Simulation summary

## trigonal TiMo₂ (space group P3̄m1)
DFT (PBEsol) results
average volume per atom: 15.3 A^3/atom

## monoclinic Hf₂ZrS₂Se₄ (space group C2/m)
rVV10 results
average volume per atom: 24.9 A^3/atom

## tetragonal KNaNbOF₅ (space group P4/nmm)
DFT (PBEsol) results
average volume per atom: 16.7 A^3/atom
lab value: KNaNbOF5 (Pna21): volume = 15.75 Å³/atom (153 K, diffraction)

## tetragonal Nb₂Pd (space group I4/mcm)
MACE-MPA-0 (machine-learned potential) results
average volume per atom: 17.6 A^3/atom

## monoclinic In₃SbS₆ (space group P2₁/m)
MACE-MPA-0 (machine-learned potential) results
average volume per atom: 25.2 A^3/atom

## rhombohedral Rb₂KCu₃AsP (space group R3m)
DFT (PBEsol) results
average volume per atom: 25.1 A^3/atom

## monoclinic Hf₂WAl₂Ga (space group C2/m)
DFT (PBEsol) results
average volume per atom: 17.0 A^3/atom

## NaAgInGaTe4 (space group I-4)
DFT-LDA results
average volume per atom: 32.7 A^3/atom

## orthorhombic Ca₃Zn₁₁ (space group Immm)
SG4 results
average volume per atom: 17.8 A^3/atom

## triclinic Hg₄SeTe₂S (space group P1)
DFT (PBEsol) results
average volume per atom: 30.8 A^3/atom

## Rb3NaAu2BiSb (space group Pm)
r2SCAN meta-GGA results
average volume per atom: 35.8 A^3/atom

## tetragonal La₅Ag₄Sn (space group P4/mmm)
r2SCAN meta-GGA results
average volume per atom: 28.4 A^3/atom